- Bi4InTe7 (P-3m1), (0001) surface: r2SCAN+rVV10 γ_surf 0.16 J/m2
- ordered Hf0.5Zr2.5Si2(130) slab (P4/m): DFT (r2SCAN) workfunction 3.78 eV
- BeNb2Si (Amm2): DFT (r2SCAN) shear modulus of elasticity 136 GPa, Young's modulus 330 GPa
- ZnCa5O6 (C2/m): hybrid DFT (HSE06) formation energy per atom -2.70 eV per atom
- OsReTa2 (Fm-3m), dilute limit of Cu doping: DFT (r2SCAN) solution energy of Cu relative to its pure element -0.15 eV, solution enthalpy ΔH_sol of Cu at the solid solubility limit -0.15 eV, ΔV per Cu atom -4.7 Å^3, enthalpy of solution at saturation relative to that from the pure element 0.00 eV
- Cu7S4(011) slab (Pnma): DFT (r2SCAN) workfunction 5.11 eV
- W2Zr (Fd-3m): DFT (r2SCAN) elongation of the Wulff shape 1, Wulff shape flatness 1, weighted surface energy of the Wulff shape 3.159 J/m2, E_form (5 nm NP) 0.312 eV per atom, sphericity (Wulff construction) 0.98
- Ba6PtTi5O18 (P3m1): hybrid DFT (HSE06) calculated minimum direct band gap 3.79 eV, crystallographic density Dx 6.46 g/cm3, decomposition energy (negative if stable) -6 meV per atom
- Ru2VGe (Fm-3m): r2SCAN+rVV10 crystallographic density Dx 10.18 g/cm3, decomposition energy (negative if stable) -80 meV per atom, cohesive energy (E_coh) 6.01 eV per atom, density of states at the Fermi energy 0.65 per eV per atom
- Sr3Ga3Ge2TaO14(10-10) slab (P321): DFT (r2SCAN) E_vac − E_VBM 6.27 eV
- PtZr (Cmcm): DFT (r2SCAN) net magnetic moment μ 0.00 μB per atom
- rock-salt ScN: r2SCANh volume per atom 11.3 A^3/atom [experimental value: volume 10.94 Å³/atom (diffraction)]
- Ca2Ge3O8 (C2/m): DD-RSH-CAM with spin-orbit coupling calculated Eg^dir − Eg (DD-RSH-CAM) 0.31 eV
- Ni4U3Si4 (Immm): DFT (r2SCAN) formation energy per atom -0.60 eV per atom
- Y4BBr5 (C2/m): r2SCAN+rVV10 B0 36 GPa
- Zn4Pd2Sr (P4_2/mnm): DFT (r2SCAN) formation energy per atom -0.50 eV per atom
- Pt2Na2As (C2/c): DFT (r2SCAN) volume per atom 20.0 A^3/atom
- ordered ZnGe0.5Si0.5P2 (I-4): r2SCANh volume per atom 19.4 A^3/atom
- Al2Fe3Si4(010) slab (Cmcm), non-spin-polarized: DFT (r2SCAN) γ_surf 1.95 J/m2
- AuReTa6(111) slab (Pm-3): r2SCAN+rVV10 γ_surf 3.15 J/m2
- Ga2Fe3Mn3(112) slab (Pmmm): DFT (r2SCAN) adsorption energy of COOH calculated with the r²SCAN functional -1.53 eV, adsorption energy of HCOO calculated with the r²SCAN functional -2.27 eV, COOH adsorption energy minus HCOO adsorption energy with the r2SCAN meta-GGA functional 0.736 eV
- HgTi (P4/mmm): DFT (r2SCAN) shear modulus of elasticity 52 GPa, Young's modulus 136 GPa
- Mg30CoMnO32 (P4/mmm): r2SCAN+U crystallographic density Dx 3.75 g/cm3, decomposition energy (negative if stable) 4 meV per atom
- Bi4Ge3O12 (I-43d), neutral Bi vacancy: DFT (r2SCAN) vacancy-induced Δμ_tot 1 μB